DFT results

LDA (VWN) run on hexagonal HfSe2 (P63mc) finished: calculated band gap = 0.4 eV; vs experiment: HfSe2 (P-3m1): band gap 1.13 eV
GGA-PBEsol run on Ca2Ir3As (R-3m) finished: N(E) within ~0.2 eV of EF = 0.526 states/eV per atom, shear modulus (VRH average) = 63.60 GPa, Young's modulus (Voigt–Reuss–Hill average) = 168.2 GPa, elastic constant C11 = 275.9 GPa, elastic constant C12 = 107.5 GPa, elastic constant C13 = 99.61 GPa
GGA-PBEsol run on Zn2Sc3InO8 (R-3m) finished: volume per atom = 12 Å³ per atom
r2SCAN+D3(BJ) run on cubic Ba3GeO5 (P-43m) finished: conduction-band effective mass = 0.41 m_e
GGA-PBEsol run on tetragonal AlGa2AgLa (I-4m2) finished: N(E) within ~0.2 eV of EF = 0.258 states/eV per atom, shear modulus (VRH average) = 54.73 GPa, Young's modulus (Voigt–Reuss–Hill average) = 135.8 GPa, elastic constant C11 = 148.2 GPa, elastic constant C12 = 45.05 GPa, elastic constant C13 = 61.35 GPa
GGA-PBEsol run on tetragonal SnBaNa2O4 (I-42m) finished: bulk elastic modulus = 61 GPa
DD-PBE0 run on trigonal YNaSe2 (P-3m1), constrained to the NaInSe2 lattice finished: calculated band gap = 2.6 eV
rSCAN run on Rb4ClBr3 (Pm-3m), +1.2% uniaxial strain along [110] finished: calculated Eg (direct) = 4.866 eV
PET-OMat-S (machine-learned potential) run on BaBi2O6 (P-31m) finished: shear modulus (VRH average) = 27.87 GPa, Young's modulus (Voigt–Reuss–Hill average) = 73.21 GPa, elastic constant C11 = 139.3 GPa, elastic constant C12 = 73.00 GPa, elastic constant C13 = 37.12 GPa, elastic constant C33 = 69.85 GPa
AM05 run on orthorhombic Pb2BeS3 (Immm) (remark: doubtful: it includes the strain energy of another functional's geometry) finished: formation energy per atom = -0.3 eV per atom
r²SCAN run on rhombohedral BeRb4As2 (R-3m) finished: volume per atom = 39 Å³ per atom
MACE-MPA-0 (machine-learned potential) run on rhombohedral LaGe2 (R-3m) finished: formation energy per atom = -0.6 eV per atom
HSE run on Sc4GaAs5 (Imm2) finished: calculated Eg (direct) = 2.064 eV
GGA-PBEsol run on rhombohedral ordered Ta0.8Nb0.2 (R-3m) finished: volume per atom = 18 Å³ per atom
r2SCAN-L run on AlB2-type MgB2 (P6/mmm) finished: volume per atom = 9 Å³ per atom; vs experiment: volume 9.68 Å³/atom (diffraction)
HSE run on cubic Rh2Zn (Fd-3m) finished: calculated band gap = 0.0 eV
r²SCAN run on orthorhombic Li3Cl2At (Imm2), +2.4% (001) biaxial strain finished: elastic strain energy = 1.151 meV per atom, mean biaxial stress (tension positive) = 0.281 GPa
PET-MAD-S 1.6+D3(BJ) (machine-learned potential) run on monoclinic ordered BeCl1.5I0.5 (Cm) (remark: without LO-TO splitting) finished: maximum zone-center phonon frequency (no LO-TO splitting) = 662 cm^-1
HSE run on monoclinic AgCNS (Cm) finished: a-axis lattice constant = 7.519 Å, b = 4.341 Å, lattice parameter c = 6.313 Å, crystallographic density Dx = 2.913 g/cc, average nearest-neighbor distance = 1.550 Å, ⟨dNN⟩ for S = 1.660 Å; vs experiment: AgCNS (C2/c): density 3.746 g/cm³
LDA run on tetragonal In2Pd (I4/mcm) (remark: doubtful) finished: N(E) within ~0.2 eV of EF = 0.368 states/eV per atom
GGA-PBEsol run on orthorhombic Sr2SiO4 (Fddd) (remark: doubtful) finished: reciprocal of the direction-averaged inverse hole effective mass = 2.153 m_e
MS2 run on rhombohedral NaGeSb (R3m) finished: calculated Eg (direct) = 0.848 eV
WC run on tetragonal GaPd6Nb (P4/mmm), constrained to the NbNi6Ga lattice finished: N(E) within ~0.2 eV of EF = 0.175 states/eV per atom
r2SCAN+D3(BJ)-ATM run on Rb3KI4 (Cmmm), -3% biaxial strain in the (001) plane, other dimensions held finished: elastic strain energy = 8.487 meV per atom, mean biaxial stress (tension positive) = -1.024 GPa
r²SCAN run on Sr2Mn2OTe2F2 (I4/mmm) finished: calculated band gap = 1.2 eV
PET-OMat-S (machine-learned potential) run on rhombohedral Zn3HgSe2Te2 (R3m) (remark: without LO-TO splitting) finished: maximum zone-center phonon frequency (no LO-TO splitting) = 207 cm^-1
r²SCAN run on rhombohedral BiLu2SbO6 (R3) (remark: doubtful) finished: reciprocal of the direction-averaged inverse hole effective mass = 3.973 m_e
HSE run on trigonal ZnS (P3m1), -0.5% (10-10) biaxial strain finished: calculated band gap = 3.3 eV; vs experiment: unstrained ZnS (sphalerite, F-43m): band gap 3.6 eV (at Γ)
rVV10 run on monoclinic TiZr2Te6 (C2/m) (remark: without LO-TO splitting) finished: maximum zone-center phonon frequency (no LO-TO splitting) = 224 cm^-1
PET-OMat-S+D3(BJ) (machine-learned potential) run on hexagonal CdBaPH (P63mc) finished: bulk elastic modulus = 47 GPa
HSE run on monoclinic Ba2Sb2O5 (P21/c) finished: calculated Eg (direct) = 2.821 eV
r²SCAN run on rhombohedral AlLaO3 (R-3c), +2% strain along [11-20], no Poisson relaxation finished: elastic strain energy = 4.614 meV per atom, uniaxial stress (+ tensile, − compressive) = 7.207 GPa